Computed values

Cs6NaPoSb (space group No. 174) | r2SCAN+rVV10 | cell volume per atom 60 Å^3/atom
MnRhSe3Tl (space group No. 160) | r²SCAN | ρ 7.04 g/cm^3 | ΔE vs. competing phases 30 meV per atom | E_coh 3.68 eV atom⁻¹
H2Li2MnN2 (space group No. 72) | r²SCAN | ρ 2.73 g/cm^3 | ΔE vs. competing phases 37 meV per atom | E_coh 3.50 eV atom⁻¹
Ca2Mg2O8SiTi (space group No. 31) | r2SCANh | total magnetic moment per atom 0.0 μ_B/atom
rutile F2Mn, transition: Néel | r2SCAN+rVV10 fit to orders | T_N^MF (total-energy mapping) 134 K | Curie-Weiss temperature from energy mapping -138 K | spin-wave bandwidth from exchange constants fitted to magnetic orderings 14 meV | magnon velocity v_m by energy-mapping analysis 5.0 km s⁻¹; vs observed: Curie-Weiss temperature = -97 K (fitted from 200 to 300 K, from the magnetic susceptibility)
VMo2C2 (space group Pnma) | a learned potential, on a structure that the potential relaxed and DFT didn't | volume of the MLFF-optimized structure without DFT optimization 10.96 Å^3/atom | E_f (MLIP energy and geometry, not DFT-relaxed) -0.278 eV atom⁻¹ | machine-learned force field energy above the hull of competing phases (MLFF-optimised geometry, not optimised by DFT) 27 meV per atom
AuF6Fe (space group No. 225), transition: Curie | PBE+U linear response | Curie-Weiss temperature from linear response -506 K | width of the magnon spectrum calculated by linear response 329 meV | linear-response spin-wave stiffness constant 1016 meV Å²
LaPS (space group No. 62) | GGA-PBE | ρ 4.88 g/cm^3 | ΔE vs. competing phases 51 meV per atom | E_coh 5.21 eV atom⁻¹ | density of states at the Fermi energy 0.01 per eV per atom
Cs2O2Pt (space group No. 71) | r2SCAN+rVV10 | shear modulus 30 GPa | Young's modulus 77 GPa
MgCd(SeO3)2 (space group P21/c) | r²SCAN | cell volume per atom 12 Å^3/atom
LiMn2O6Sb (space group No. 146), double counting: following, kelvin: 600 | PBEsol+DMFT at 600 K with no U on the anions, paramagnetic | E_g (DMFT, paramagnetic) 2.0 eV | largest long-lived local moment of the paramagnet along a single axis from dynamical mean-field theory 4.7 μB | largest DMFT instantaneous local moment m_inst along the spin quantisation axis 4.77 μB
F4SW (space group No. 29) | r2SCAN+U+rVV10 | ρ 4.67 g/cm^3 | ΔE vs. competing phases 45 meV per atom
MnCuGe (space group R3m) | r²SCAN | ρ 6.60 g/cm^3 | E_coh 3.66 eV atom⁻¹ | density of states at the Fermi energy 0.24 per eV per atom
orthorhombic LaO4Ta | HSE | theoretical E_g (direct) 5.19 eV | ρ 7.76 g/cm^3 | ΔE vs. competing phases 7 meV per atom
Ir3NiSr2 (space group No. 194) | r²SCAN (remark: the magnetic order is undecided) | site magnetic moment (max.) 0.60 μB | μ_0M_s 0.07 T | unsigned degree of spin polarisation at E_F 18 % | energy gain of the FM state over the most stable alternative spin configuration -0.9 meV per magnetic atom
TlGeBr3 (space group Pm-3m) | HSEsol | total magnetic moment per atom 0.0 μ_B/atom
KNiO2 (space group I-42d) | HSE | E_g (HSE06) 3.27 eV
B6CeFeRe (space group No. 47) | r²SCAN | total magnetic moment per atom 0.0 μ_B/atom
OsSbTe (space group No. 14) | r²SCAN | ρ 10.82 g/cm^3 | E_coh 4.44 eV atom⁻¹; vs observed: density = 10.96 g/cm³ (arsenopyrite type, 298 K, X-ray density)
BiLi2Na (space group No. 225) | HSE | theoretical E_g (direct) 1.13 eV
As2Ge2Te5 (space group No. 164) | r2SCAN+D4 | ΔE_f 0.0 eV atom⁻¹
Cu2GdLiMg4 (space group No. 71) | r²SCAN | ΔE_f -0.1 eV atom⁻¹
CrO6OsSr2 (space group No. 124) | r2SCAN+U | weak magnetisation μ0M 16.7 mT
CsOH·4H2O (space group No. 1) | GGA-PBE | cell volume per atom 12 Å^3/atom
Al4Co2WZn (space group No. 139) | r²SCAN | B_0 175 GPa
BCs4I3Se2 (space group No. 12) | r²SCAN | ΔE_f -1.3 eV atom⁻¹
FeHfO3 (space group Cmcm) | r2SCAN+U | ρ 9.00 g/cm^3 | ΔE vs. competing phases 54 meV per atom
AgClN (space group No. 70) | HSE | theoretical E_g (direct) 3.57 eV
AlH6LiNa2 (space group No. 14) | GGA-PBEsol | cell volume per atom 10 Å^3/atom
rock-salt AsTh | r²SCAN | cell volume per atom 27 Å^3/atom; vs observed: volume = 26.62 Å³/atom (diffraction)
Sr2NiO2Br2 (space group I4/mmm) | r2SCAN linear response | width of the magnon spectrum calculated by linear response 110 meV | Curie-Weiss temperature from linear response -360 K | magnon velocity from linear response 48.8 km s⁻¹
EuI2LaO2 (space group No. 51) | r²SCAN | theoretical band gap 0.0 eV